Within GGA-PBEsol, an Al_Co center in ZrCo2 in Fd-3m, no. 227 (1 in every 16 substituted) is found to have an a of 6.830 angstrom, an average nearest-neighbor distance at the 6-coordinate dopant site of 2.430 angstrom and a ΔV/V (per-atom volumes) of 1.477 %.

ordered HfS1.5Te0.5 in P3m1, no. 156 was studied in LDA (remark: doubtful), where its DOS near E_F (about ±0.4 eV) equals 0.188 states/eV per atom.

A neutral H interstitial in AlP in I-4m2 (under -2% of biaxial strain in the (001) plane, 32-atom cell, Al-rich) was studied in GGA-PBEsol, where its formation enthalpy equals 1.9 eV.

CoPtNiAl3 in C2/m was studied in MACE-MPA-0 (machine-learned potential) (remark: without LO-TO splitting), where its ω_max(Γ) equals 346 cm^-1.

A (11-20) slab of GaBNP in R3m, no. 160 (6.4 Å thick film) was studied in HSE06@PBE, where its CBM depth below vacuum equals 3.7 eV.

Within EAM (force field), WMo2 in Cmmm is found to have a volume per atom of 16 Å^3/atom.

Ti4CrMoN6 in C2/m, no. 12 was studied in r²SCAN, where its net magnetic moment μ equals 0.2 μ_B/atom.

The (010) surface of M-type LuTaO4 in C2/c (16.3 Å film) was studied in GGA-PBE, where its computed minimum direct band gap equals 3.565 eV.

Within PET-MAD-S 1.6 (machine-learned potential), a Ga_Cu center in Mg3CuO4 in Pm-3m, no. 221 (1 in every 4 substituted) is found to have a substitution energy of -2.5 eV.

A (001) slab of orthorhombic Ta3N5 (10.2 Å thick film) was studied in GGA-PBEsol, where its ionisation energy equals 4.8 eV. Measurements on Ta3N5 (orthorhombic, Cmcm) find an ionisation energy of 6.2 eV (nanostructure, UPS).

A free-standing 2D crystal of Sb2S3 was studied in GGA-PBE, where its ionisation energy equals 5.9 eV.

A V_In⁰ center (next to 1 Ga and 3 S) in ordered In0.5Ga0.5S0.75Se0.25 in P3m1, no. 156 (32-atom supercell) was studied in PBE+D3(BJ) (remark: doubtful), where its net spin magnetization integrated over the cell equals 0.332 Bohr magnetons and its largest on-site spin moment equals 0.065 Bohr magnetons.